Calculated properties

silicon dioxide (SiO2) (C2) (+1.5% uniaxial deformation along [100]) was studied in DFT (LDA), where its energy relative to the unstrained cell equals 0.558 meV/atom and its uniaxial stress, positive in tension equals 0.733 GPa.

BaAg2SnS4 (I222) (-1.2% uniaxial deformation along [010]) was studied in DFT-HSE06, where its lowest optical phonon at the zone centre (negative if imaginary) equals 41.09 cm⁻¹.

ordered In0.5Ga0.25Al0.25N (R3m) was studied in DFT-PBEsol, where its volume equals 13 Å³/atom.

Hf2ZrSe2Te4 (P3m1) (-0.8% uniaxial deformation along [11-20]) was studied in rVV10, where its density of states within about 0.2 eV of the Fermi level equals 0.242 states/eV per atom, its energy relative to the unstrained cell equals 0.429 meV/atom and its uniaxial stress, positive in tension equals -0.520 GPa.

Within DFT-HSE06, TiGaSi (Cmcm) (+1.6% uniaxial strain along [010]) is found to have a calculated band gap of 0.0 eV.

ordered In0.75Ga0.25As0.5P0.5 (Pmm2) was studied in PET-OMAD-S+D3(BJ) (machine-learned potential), where its volume equals 25 Å³/atom.

Within B3LYP, ordered In0.6Ga0.2Al0.2N (R3m) is found to have a volume of 14 Å³/atom.

Within DFT-PBEsol, Ba2Y2O5 (C2/m) is found to have a volume of 17 Å³/atom.

alpha-titanium (P6_3/mmc) (+0.5% uniaxial deformation along [11-20]) was studied in DFT-PBEsol, where its volume equals 17 Å³/atom. Measurements on unstrained Ti (P63/mmc) find a volume of 17.66 Å³/atom (diffraction).

Within DFT-r2SCAN, MgAg2SnTe4 (I-42m) is found to have a formation energy of -0.4 eV/atom.

ordered In0.75Al0.25P0.75Sb0.25 (Cm) was studied in DFT-PBEsol (remark: without LO-TO splitting), where its highest zone-center phonon equals 397 cm-1.

BaAgAl3 (I4mm) (in the BaAgGa3 lattice) was studied in DFT-r2SCAN (remark: doubtful), where its Drude plasma energy (along c) equals 4.344 eV.

ordered Sn0.5Ge0.5S0.5Te0.5 (R3m) was studied in DFT-r2SCAN, where its electron effective mass equals 0.23 m_e.

Within PET-MAD-S 1.6 (machine-learned potential), ordered Cd0.25Zn0.75Te (P-4m2) is found to have a lowest optical phonon at the zone centre (negative if imaginary) of 39.33 cm⁻¹.

Within rev-vdW-DF2, Hf2MoN3 (Immm) is found to have a density of states within about 0.2 eV of the Fermi level of 0.365 states/eV per atom.

Hf2RuAl3 (R-3m) was studied in LAK, where its volume equals 17 Å³/atom.

Cd2MgSe2Te (Immm) was studied in r2SCAN+rVV10, where its calculated band gap equals 0.0 eV.

Within DFT-PBEsol, ordered Zn0.5Cd1.5OS (C2) is found to have a bulk modulus of 86 GPa.

In7Sn2 (P-31m) (under biaxial strain of +0.8% in the (11-20) plane) was studied in DFT-PBEsol, where its lowest optical phonon at the zone centre (negative if imaginary) equals 30.77 cm⁻¹.

Sc5YN6 (P-3m1) was studied in DFT-HSE06, where its calculated smallest direct gap equals 1.873 eV.

BaLa2Se3 (P-3m1) (applied [11-20]–[0001] shear of +2.4%) was studied in DFT-r2SCAN, where its mean distance to the nearest neighbour equals 3.073 Å, its shortest distance from La to its first shell of neighbours equals 3.026 Å and its longest distance from La to its first shell of neighbours equals 3.128 Å.

Within DFT-HSE06, ordered Sn0.25Ge0.375Si0.375 (R3m) is found to have a formation energy of 0.1 eV/atom.

TaWV2S8 (Pmm2) (under biaxial strain of +1.6% in the (010) plane) was studied in r2SCAN+D3(BJ), where its lowest optical phonon at the zone centre (negative if imaginary) equals 26.12 cm⁻¹.

Within rigid-ion Morse (force field), zinc(II) oxide (ZnO) (P3m1) (remark: without LO-TO splitting) is found to have a highest zone-center phonon of 669 cm-1. As measured, ZnO (P63mc) has a highest zone-centre phonon of 552 cm⁻¹ (the silent B1 mode, at 10 K, by inelastic neutron scattering, on a single crystal).